Simulation summary

KCu₄AsS₄ [P2₁] by rev-vdW-DF2 → volume 19.4 Å³/atom; vs lab value: volume = 19.65 Å³/atom (293 K, diffraction)
CsCl-type TiRu by HSEsol → volume 13.9 Å³/atom; vs lab value: volume = 14.42 Å³/atom (diffraction)
CsErZnSe₃ [Cmcm] by LAK → volume 30.9 Å³/atom; vs lab value: volume = 29.45 Å³/atom (153 K, diffraction)
cubic SrCl₂ by vdW-DF3-opt2 → volume 27.8 Å³/atom; vs lab value: volume = 28.30 Å³/atom (diffraction)
Cu3SbSe4 [I-42m] by vdW-DF-cx → volume 22.5 Å³/atom; vs lab value: volume = 22.59 Å³/atom (diffraction)
alpha-CsCl, structure relaxed with r2SCAN+rVV10 by AFQMC (remark: in a supercell of 4 atoms, carried to the infinite crystal by the RPA) → volume 33.8 Å³/atom; vs lab value: volume = 34.84 Å³/atom (diffraction)
SrMgSnSe₄ [Fdd2] by MS2 → volume 29.0 Å³/atom; vs lab value: volume = 28.47 Å³/atom (293 K, diffraction)
AlBr₃ [P2₁/c] by AM05 (remark: it relaxed far from the starting structure) → volume 112.3 Å³/atom; vs lab value: volume = 33.86 Å³/atom (diffraction)
Ti3O5(OH)2 [C2/m] by r2SCAN+D4 → volume 11.5 Å³/atom; vs lab value: volume = 11.31 Å³/atom (300 K, diffraction)
TmAu₃ [Pmmn] by PBE → volume 19.6 Å³/atom; vs lab value: volume = 18.83 Å³/atom (diffraction)
TmNi₂B₂C [I4/mmm] by PBE0 → volume 10.4 Å³/atom
zinc-blende ZnS [F-43m] by vdW-DF3-opt2 → volume 19.7 Å³/atom; vs lab value: volume = 19.78 Å³/atom (diffraction)
rhombohedral Bi₂Se₃ by optB86b-vdW → volume 28.9 Å³/atom; vs lab value: volume = 28.38 Å³/atom (diffraction)
tetragonal scheelite BiVO4 [I41/a] by PBEsol → volume 12.6 Å³/atom; vs lab value: BiVO4 (Pbcn): volume = 13.46 Å³/atom (diffraction)
tetragonal Mn2Sb [P4/nmm] by r2SCAN0 → volume 20.8 Å³/atom; vs lab value: volume = 18.17 Å³/atom (diffraction)
half-Heusler MnPtSn by PBE → volume 20.0 Å³/atom; vs lab value: volume = 20.48 Å³/atom (diffraction)
kagome-staircase Ni₃V₂O₈ by HSE06 → volume 10.7 Å³/atom; vs lab value: volume = 10.70 Å³/atom (299 K, diffraction)
EuWO4 [I41/a] by revPBE → volume 15.3 Å³/atom
MnP-type IrSi [Pnma] by optB86b-vdW → volume 14.3 Å³/atom; vs lab value: volume = 13.99 Å³/atom (diffraction)
alpha-CaH₂ by revPBE+D3 → volume 11.2 Å³/atom; vs lab value: volume = 11.98 Å³/atom (diffraction)
Cs [Fm3̄m] by LAK → volume 118.3 Å³/atom; vs lab value: Cs (Im-3m): volume = 111.66 Å³/atom (78 K, diffraction)
LaNi [Cmcm] by PBE0 → volume 22.9 Å³/atom
half-Heusler TiPtSn by B3LYP → volume 20.3 Å³/atom; vs lab value: volume = 19.48 Å³/atom (diffraction)
ErVO₄ [I4₁/amd] by rVV10 → volume 13.4 Å³/atom; vs lab value: volume = 13.17 Å³/atom (diffraction)
KTP-type RbTiO(PO₄) by PBE0 → volume 13.9 Å³/atom; vs lab value: volume = 14.00 Å³/atom (diffraction)
B2 RuAl by BEEF-vdW → volume 13.6 Å³/atom; vs lab value: volume = 13.39 Å³/atom (diffraction)
LaIn₃ [Pm3̄m] by LAK → volume 29.2 Å³/atom
InSb by r2SCANh → volume 34.9 Å³/atom; vs lab value: volume = 33.85 Å³/atom (diffraction)
1T-CrTe₂ by optB86b-vdW → volume 25.3 Å³/atom
brannerite-type MgV₂O₆ [C2/m] by HSEsol (remark: it relaxed far from the starting structure) → volume 12.8 Å³/atom; vs lab value: volume = 11.28 Å³/atom (diffraction)
hexagonal Laves phase ScOs₂ by HSEsol → volume 16.1 Å³/atom
Ba₂TbNbO₆ [I4/m] by r2SCANh → volume 15.1 Å³/atom; vs lab value: volume = 15.19 Å³/atom (diffraction)